DFT results

When Cs2MnCl6 (Fm-3m) is calculated with DFT (PBE), the atomic volume is 32.4 Å3/atom.
When rhombohedral Laves phase GaRh<sub>3</sub>Gd<sub>2</sub> is calculated with DFT (r2SCAN), the atomic volume is 17.9 Å3/atom.
When orthorhombic vanadium boride (V<sub>2</sub>B) (Cmcm) is calculated with DFT (r2SCAN), the atomic volume is 10.5 Å3/atom.
When NaBeSb (P63/mmc) is calculated with HSEsol, the atomic volume is 22.6 Å3/atom. When it is measured, the volume is 23.10 Å³/atom (diffraction).